First-principles data

Formula, Space group, Case, Theory, Remark, Result, lab value
FeCoSn2, #10, -, DFT-LDA, -, calculated band-gap energy 0.00 eV, -
PbCl2, Fm-3m, -, RPBE, -, volume per atom 31.0 Å3/atom, PbCl2 (Pnma): volume = 25.91 Å³/atom (diffraction)
rammelsbergite (NiAs2), -, +0.8% equibiaxial strain in (001), r2SCAN meta-GGA, -, maximum first-shell As–neighbour separation r_max 2.463 angstrom; lattice strain perpendicular to the (001) planes -0.731 %, -
BN, F-43m, +1.5% biaxial strain in the (111) plane, GGA-PBEsol, -, ε(0) 7.1, "unstrained BN (cubic, F-43m): static permittivity = 7.1 (300 K, IR reflectivity)"
MnZrO3, #148, uniaxial [1-100] strain of +1.6%, GGA-PBEsol, -, volume per atom 12.0 Å3/atom, -
CoCu, #187, -, GGA-PBEsol, -, magnetic moment 0.82 μB/atom, -
TlGaSSe, #123, -, PET-OMat-S (machine-learned potential), -, E_form -0.24 eV atom⁻¹, -
NiFe, #166, -, GGA-PBEsol, -, avg. Fermi velocity v_F 2.933 10⁵ m/s; DOS spin polarization near E_F -40.13 %; maximum local spin moment 2.429 Bohr magnetons, "Fe0.5Ni0.5 (alloy, Fm-3m): ordered moment = 2.6 μB (for Fe, neutron diffraction and magnetometry)"
NaMgF3, Pnma, +1.5% biaxial strain in the (001) plane, r2SCAN meta-GGA, -, ε(0) 7.0, -
Mg2AsI, #160, +3% equibiaxial strain in (0001), GW (G0W0 from PBE), -, "calculated direct gap E_g,dir 1.561 eV", -
B2 MgY, Pm-3m, started as CsCl type, PET-OMat-S (machine-learned potential), -, volume per atom 27.4 Å3/atom, volume = 27.20 Å³/atom (diffraction)
wurtzite GaAs, P63mc, +1.5% biaxial strain in the (0001) plane, GGA-PBE, -, energy relative to the unstrained structure 4.482 meV atom⁻¹; mean biaxial stress (tension positive) 2.091 GPa, -
Fe2PtNi, R-3m, -, vdW-DF-cx, -, average DOS within approximately ±0.2 eV of the Fermi level 0.883 states/eV per atom; avg. Fermi velocity v_F 3.527 10⁵ m/s; DOS spin polarization near E_F -60.43 %; maximum local spin moment 2.690 Bohr magnetons, -
CdMgZn2Te4, Pmm2, +3% uniaxial strain along [010], GGA-PBE, -, maximum first-shell Cd–neighbour separation r_max 2.863 angstrom; avg. transverse strain ε_T -0.881 %, -
HfWMo2N4, #10, +0.5% equibiaxial strain in (100), SevenNet-l3i5 (machine-learned potential), -, energy relative to the unstrained structure 0.881 meV atom⁻¹; mean biaxial stress (tension positive) 2.691 GPa, -
AuMn, Pm-3m, -, SevenNet-l3i5 (machine-learned potential), not the ground state, volume per atom 16.8 Å3/atom, -